Simulation summary

gray As [R-3m]; r²SCAN+D4; K_0: 40 GPa [expt.: bulk modulus = 41.2 GPa (single crystal, single-crystal X-ray diffraction in helium at room temperature)]